DFT results

formula & symmetry & case & theory & remark & result & lab value \\
\hline
Cu2BiAlSe4 & I-42m & - & HSE06 & - & calculated direct band gap 1.502 eV; median of the energy distribution of optical transitions 4.937 eV & - \\
CsRbBrI & P4/mmm & -3% uniaxial strain along [100], other dimensions held & B3PW91 & - & calculated direct band gap 5.443 eV & - \\
orthorhombic Cu8In2PbSb4Sn & Cmmm & - & PBEsol & doubtful: it relaxed to a cell whose proportions differ from the given one's by over 8% & electronic DOS in a window of about ±0.4 eV centered on the Fermi energy 0.401 states/eV per atom & - \\
monoclinic C4CrHfTa2 & C2/m & - & PBEsol & - & calculated energy band gap 0.00 eV & - \\
CuSnO2 & Imma & - & HSEsol & not the ground state & net spin moment 0.25 Bohr magnetons per atom & - \\
tetragonal CuMgRhZr & P-42m & - & r2SCAN & - & ΔHf -0.42 eV per atom & - \\
tetragonal CoPt4 & I4/mmm & collinear AFM, moments changing sign from one (001) plane to the next & PBEsol & - & electronic DOS in a window of about ±0.4 eV centered on the Fermi energy 1.300 states/eV per atom; largest atomic spin magnetic moment 1.928 μB; ΔE vs. the FM-initialized calculation -45.80 meV per Co atom & - \\
tetragonal F4Tl2V & I4/mmm & ε_biax = -2% in the (110) plane & PBEsol & - & volume per atom 16.4 A^3/atom & - \\
orthorhombic GaMgNiO4 & Imma & ε_biax = +1% in the (100) plane & PBEsol & - & volume per atom 10.0 A^3/atom & - \\
In3GaP3Sb & Cm & - & r2SCAN & - & volume per atom 26.4 A^3/atom & - \\
Mn2Ga2S5 & P-3m1 & spins alternating (11-20) planes & HSE06 & - & largest atomic spin magnetic moment 4.487 μB & - \\
CoNiCu4Al4 & Cm & +1% uniaxial strain along [001] & PBEsol & - & electronic DOS in a window of about ±0.2 eV centered on the Fermi energy 0.533 states/eV per atom; strain energy Es 0.495 meV per atom; tension-positive uniaxial stress 1.346 GPa & - \\
hexagonal RuSiZr & P-62m & +1.5% axial strain in the [11-20] direction & MACE-MPA-0 (machine-learned potential) & - & strain energy Es 2.334 meV per atom; tension-positive uniaxial stress 3.098 GPa & - \\
hexagonal Al3Co2Ti3 & P-62m & - & r2SCAN & - & a-axis lattice constant 6.743 Å; lattice constant c 2.940 Å; mass per unit volume 4.912 g/cc; ⟨dNN⟩ 2.553 Å & - \\
tetragonal Al4Co3 & I4/mmm & ε_biax = +0.75% in the (001) plane & HSE06 & - & net spin moment 0.51 Bohr magnetons per atom & - \\
monoclinic C2H4N2S2 & P21/c & - & r2SCAN+D3(BJ) & doubtful & harmonic average of the effective mass of holes over crystal directions 2.696 m_e & - \\
tetragonal NbPdPtRh & P4mm & - & r2SCAN & - & electronic DOS in a window of about ±0.4 eV centered on the Fermi energy 0.827 states/eV per atom & - \\
trigonal Al4As3Bi3Ga2 & P3m1 & - & r2SCAN & - & ΔHf -0.19 eV per atom & - \\
tetragonal AsCuEu & I41md & - & HSE06 & - & electronic DOS in a window of about ±0.2 eV centered on the Fermi energy 0.092 states/eV per atom; DOS spin polarization near EF 99.27 %; largest atomic spin magnetic moment 6.689 μB & AsCuEu (P63/mmc): ordered moment 6.95 μB (for Eu, at 1.5 K, by neutron diffraction, on a powder) \\
1T-palladium diselenide & - & -2.4% axial strain in the [0001] direction & MACE-MPA-0 (machine-learned potential) & - & volume per atom 20.1 A^3/atom & unstrained PdSe2 (Pbca): volume 21.20 Å³/atom (diffraction) \\
FeCo2PtNi4 & Pmmm & - & PBEsol & - & compression modulus 231 GPa & - \\
BeCu2I4 & I-42m & - & PBEsol & - & ΔHf -0.50 eV per atom & - \\
orthorhombic O8Ta3 & Pmma & +0.75% axial strain in the [010] direction & HSEsol & - & volume per atom 13.2 A^3/atom & unstrained O8Ta3 (Pmma): volume 13.02 Å³/atom (diffraction) \\
SO2 & Aea2 & - & rev-vdW-DF2 & - & volume per atom 17.3 A^3/atom & volume 18.45 Å³/atom (143 K, diffraction) \\
CsNiO2 & Cmcm & no spin & SCAN & - & calculated energy band gap 0.00 eV & - \\
rhombohedral GaInO6ScTi & R3 & - & PBEsol & - & ΔHf -2.45 eV per atom & - \\
monoclinic CCr4P3 & C2 & pressurized to 8 GPa & r2SCAN & - & a-axis lattice constant 8.037 Å; lattice parameter b 7.669 Å; lattice constant c 5.801 Å; mass per unit volume 6.225 g/cc; ⟨dNN⟩ 2.120 Å; d_min(Cr–first shell) 2.011 Å & - \\
Hf3Co4Al & R-3m & - & PET-OMat-S (machine-learned potential) & - & compression modulus 154 GPa & - \\
tetragonal CGa2Lu4 & I4/mmm & - & HSE06 & - & ΔHf -0.53 eV per atom & - \\
monoclinic HfTe6VZr & Cm & collinear AFM, moments changing sign from one (010) plane to the next & HSEsol & - & net spin moment 0.00 Bohr magnetons per atom & - \\
CdCoOS & P4/nmm & - & v2-sregTM & - & calculated energy band gap 0.00 eV & - \\
trigonal Al2As3Ga4Sb3 & P3m1 & ε_biax = -3% in the (0001) plane & HSE06 & - & calculated direct band gap 0.527 eV & - \\